Calculated properties

crystal & symmetry & system & observed & functional & remark & theoretical band gap [eV] \\
\hline
tetragonal Hf$_{2}$Ge & I4/mcm & uniaxial ε_[001] = +1.5%, ε$_{⊥}$ = 0 & unstrained Hf2Ge (I4/mcm): band gap 0 eV (metallic, no gap) & HSE12s+SOC & - & 0.0 \\
trigonal Hf$_{2}$ZrSe$_{3}$Te$_{3}$ & P3m1 & - & - & HSE06 & - & 0.0 \\
MnC18N5H16O4 & P-1, triclinic & +4.5% uniaxial strain along [001], other dimensions held & - & GW (G0W0@r²SCAN) & - & 3.4 \\
monoclinic Sr$_{4}$Ca$_{2}$SnGeS$_{8}$ & C2/m & - & - & GLLB-SC & - & 3.0 \\
cubic Ru$_{2}$FeAl & Fm-3m & ε$_{biax}$ = -1.6% in the (110) plane & - & HISS & not the ground state & 0.0 \\
rhombohedral Pt$_{3}$Te$_{2}$ & R32 & +1.5% biaxial strain in (11-20), no Poisson relaxation & - & mBEEF & - & 0.0 \\
orthorhombic Mo$_{3}$PbO$_{8}$ & Immm & - & - & r²SCAN & - & 0.0 \\
trigonal Zr$_{4}$S$_{5}$Se$_{2}$Te & P3m1 & external pressure of 2 GPa & - & SCAN & - & 0.0 \\
rhombohedral LiVSe$_{2}$ & R3m & +1.5% biaxial strain in (0001), no Poisson relaxation & - & LDA & - & 0.4 \\
AgCuZnSnTe4 & C2 & - & - & HSE06 & - & 0.4 \\
hexagonal silicon diphosphate & P6$_{3}$/m & - & - & HSE06 & - & 8.3 \\
hexagonal La$_{2}$PdNiSb$_{2}$ & P-6m2 & - & - & AM05 & - & 0.0 \\
Zn3In2Se6 & R3 & +2.25% uniaxial strain along [11-20] & - & WC & - & 0.8 \\
rhombohedral elemental nitrogen & R-3c & external pressure of 1 GPa & N2 (Pa-3): optical gap 8.5 eV (film, 6 K, VUV absorption) & GW (G0W0@HSE06) & - & 13.5 \\
YScNb3C4 & Cm & -2.4% biaxial strain in the (001) plane & - & PBEsol & - & 0.0 \\
orthorhombic CsCuSe & Cmcm & - & - & HSE06 & - & 2.8 \\
tetragonal strontium tin oxide & I4/mcm & - & SrSnO3 (orthorhombic perovskite, Pnma): band gap 4.27 eV (indirect) & HSE06 & - & 3.5 \\
monoclinic silicon(IV) oxide & P2$_{1}$/c & ε$_{biax}$ = -3% in the (001) plane & unstrained SiO2 (amorphous, fused silica): band gap 8.9 eV & HSE06 & - & 7.6 \\
InGa2AlSb4 & I-4 & - & - & N12-SX & - & 1.0 \\
trigonal SnZnSe$_{2}$ & P3m1 & external pressure of 4 GPa & - & r²SCAN+D3(BJ) & - & 0.2 \\
orthorhombic tungsten hemicarbide & Pnma & - & W2C (hexagonal): band gap 0 eV (a metal, no gap) & GAM & - & 0.0 \\
tetragonal Zn$_{4}$Cu$_{3}$ & I4/mmm & uniaxially strained by -1.5% along [110] & - & HSE06 & - & 0.0 \\
cubic Au$_{2}$ZnGa$_{3}$ & Pn-3m & - & - & HSE06 & - & 0.0 \\
C18H4Cl4N4S4 & P-1 & at 1 GPa & - & HSE06+D3 & - & 1.9 \\